When ScAlO₃ [R32] is calculated with GGA-PBEsol, the atomic volume is 10.1 A^3/atom. When ScAlO3 (Pnma) is measured, the volume is 9.30 Å³/atom (283 K, diffraction).
We ran PBE0@PBE on a 2D sheet of AgNO₂ [Imm2] (1 layer) and found that its electron affinity χ is 4.42 eV.
When substitutional Li on the Pd site (next to 3 Ni and 9 Pd) in Pd₃Ni₄ [R3̄m] (16.7% Li) is calculated with r²SCAN, the density of electronic states g(E) within roughly 0.4 eV on either side of the Fermi level is 0.937 states/eV per atom, the degree of spin polarisation around EF is -56.04 %, the net spin magnetic moment per cell is 7.573 Bohr magnetons and the highest spin moment of any atom is 1.030 Bohr magnetons.
We ran GGA-PBEsol on HfTa₂Si₆ (001) [C222] (19.9 Å film) and found that its work function φ is 4.25 eV.
When MnFeNi2 [P4/mmm] is calculated with SevenNet-0 (machine-learned potential), the Hill-averaged shear modulus GH is 37.31 GPa, the VRH Young's modulus is 99.82 GPa, the c11 is 161.6 GPa, the c12 is 32.51 GPa, the c13 is 117.0 GPa and the c33 is 186.6 GPa.
When LaAu [Cmcm] is calculated with GGA-PBEsol, the atomic volume is 26.6 A^3/atom.
We ran GGA-PBEsol on substitutional In on the Pt site (site 1 of 3) in Y₃Pt₄ [R3̄] (1 in 16) and found that its density of electronic states g(E) within roughly 0.4 eV on either side of the Fermi level is 0.507 states/eV per atom.
We ran GGA-PBE on SnGe (0001) [P6̄m2] (7.2 Å film, hydrogen-capped) and found that its work function φ is 4.54 eV.
When substitutional Ga on the Fe site in Co₂FeAl [Fm3̄m] (1 in 8) is calculated with GGA-PBE, the a is 5.701 Å, the mean dopant–neighbour distance over the 8 closest atoms is 2.494 Å and the ΔV_atom/V_atom is 0.186 %.
We ran rev-vdW-DF2 on ScGeSbTe₃Se [Pm] and found that its atomic volume is 28.5 A^3/atom.
When Ga substituting for Si (site 1 of 2) in alpha-Si3N4 [P31c] (1 in 12) is calculated with MS2 (remark: doubtful: it includes the strain energy of another functional's geometry), the energy of substitution is 3.89 eV.
When GaAs (110) (18.3 Å film) is calculated with MACE-MPA-0+D3(BJ) (machine-learned potential), the surface formation energy is 0.83 J/m^2. As measured, the (110) surface of GaAs (F-43m) has a surface energy of 0.87 J/m² ((110) face, fracture energy, fracture experiments).
We ran r²SCAN on substitutional Ga on the Si site (next to 1 Ge and 3 Si) in SiGe [R3m] (under +0.5% of biaxial strain in the (0001) plane ({111} on the underlying cubic axes), 1 in 16) (remark: doubtful) and found that its energy of substitution is 0.29 eV.
When Sr4PtAu3As4 [P63/mmc] is calculated with GGA-PBE, the density of electronic states g(E) within roughly 0.4 eV on either side of the Fermi level is 0.178 states/eV per atom.
We ran r²SCAN on AgIr₃ [Pm3̄m] (remark: doubtful: it includes the strain energy of another functional's geometry) and found that its enthalpy of formation is 0.50 eV atom⁻¹.
We ran GGA-PBEsol on a film with its surfaces parallel to the (110) planes of YAuPb (about 10 Å thick, with Hg for the outermost Au) and found that its mean NN distance is 2.929 Å, its z_max − z_min of the atomic positions is 8.032 Å and its nearest-neighbour distance from a substitution site to the rest of the slab is 2.986 Å.
When substitutional Sn in rhombohedral Sb [R3̄m] (under +1.5% of biaxial strain in the (0001) plane, 1 in 32) is calculated with r²SCAN (remark: doubtful: it includes the strain energy of another functional's geometry), the energy of substitution is 0.07 eV.
When a film with its surfaces parallel to the (100) planes of LaZnSbO (about 8 Å thick (on the ordered crystal's own axes)) is calculated with DFT-LDA, the calculated direct band gap is 0.474 eV.
We ran DFT-LDA on a film with its surfaces parallel to the (110) planes of PtFe (about 8 Å thick, with Co for the outermost Fe) and found that its magnetization M is 1.35 μB per atom.
When Hf₃VO₈ [Cm] is calculated with GGA-PBE, the avg. distance from Hf to its 5 NNs is 2.062 Å.
We ran GGA-PBE on Bi₂O₂Se (101) [I4/mmm] (7.5 Å film) and found that its mean NN distance is 2.321 Å, its film thickness measured between the outermost atomic centers is 5.862 Å and its shortest interatomic contact is 2.162 Å.
We ran GGA-PBE on TiSi (010) [Cmmm] (18.8 Å film) and found that its work function φ is 3.58 eV.
When substitutional Pb on the Sb site in a sheet of BiSbTe₃ (under +3% of biaxial strain in its plane, 25% Pb) is calculated with HSE, the work function φ is 5.53 eV.
When a neutral Zr-on-Si antisite defect (site 1 of 3) in ZrSiC₂ [P3m1] (36-atom cell) is calculated with GGA-PBE, the mean radial displacement of the defect's first coordination shell (positive outward) is 0.230 Å and the largest displacement of a host atom is 0.304 Å.
We ran rev-vdW-DF2 on a 2D sheet of PtNiS₂ [R3m] (1 layer) and found that its energy of cleavage is 0.58 J/m^2.
We ran HSE06@PBE on the (010) surface of NaLiAl2O4 [C2/m] (5.7 Å film) and found that its calculated band gap is 5.21 eV.
When Al₃P₂As [Imm2] is calculated with GGA-PBE, the a is 3.945 Å, the b-axis length is 11.83 Å, the c is 5.578 Å, the volumetric mass density is 2.777 g/cm^3, the mean NN distance is 2.398 Å and the shortest interatomic contact is 2.385 Å.
We ran GGA-PBE on the (100) surface of Pd2GeSi [Pmn21] (5.1 Å film) and found that its work function φ is 4.41 eV.
We ran MACE-MPA-0 (machine-learned potential) on S substituting for Br in a sheet of NiBr2 (1 in 24) and found that its energy of substitution is 0.73 eV.
We ran r²SCAN+D4 on the (100) surface of KAuS [Cmcm] (12.5 Å film) and found that its E_vac − E_VBM is 4.60 eV.
We ran MACE-MPA-0+D3(BJ) (machine-learned potential) on a neutral In vacancy in Y₂InN₃ [Immm] (30-atom cell, from the pure elements) and found that its ΔEf is 3.44 eV.
We ran r²SCAN on TaNb₅N₆ (101̄0) [P6̄2m] (4.4 Å film) and found that its density of electronic states g(E) within roughly 0.2 eV on either side of the Fermi level is 0.770 states/eV per atom.